Simulation summary

At the r2SCAN level, BaCuAl (P2₁3) shows a volume per atom of 27 Å³ per atom. According to r2SCAN, Sc₁₁Al₂Ge₈ (I4/mmm) has a volume per atom of 19 Å³ per atom. At the r2SCAN level, ordered Hf₂.₅Ti₀.₅Rh₂ (P4/mmm) shows a volume per atom of 18 Å³ per atom. According to r2SCAN+rVV10, LaBiS (P4/nmm) has a volume per atom of 28 Å³ per atom. According to r2SCAN, Mg₂RhAg₂ (Cmmm) has a volume per atom of 17 Å³ per atom. At the r2SCAN+rVV10 level, Ba₂HgO₂Br₂ (C2/m) shows a volume per atom of 26 Å³ per atom. According to r2SCAN+U, Li3Mn3CrO8 (C2/m) has a volume per atom of 10 Å³ per atom. At the r2SCAN level, Rb₃CaPb₂F₉ (P-3m1) shows a volume per atom of 20 Å³ per atom. At the r2SCAN+rVV10 level, C₇H₆AgN₅ (P2₁/c) shows a volume per atom of 10 Å³ per atom. In experiments on NbGa3 (I4/mmm), the volume is 15.65 Å³/atom (293 K, diffraction). According to r2SCAN, TiAl3-type NbGa₃ has a volume per atom of 16 Å³ per atom. At the r2SCAN+rVV10 level, C₁₇H₁₆Cl₃N₃O (P-1) shows a volume per atom of 11 Å³ per atom. According to r2SCAN, Li₃PdNp₂S₆ (C2/m) has a volume per atom of 20 Å³ per atom.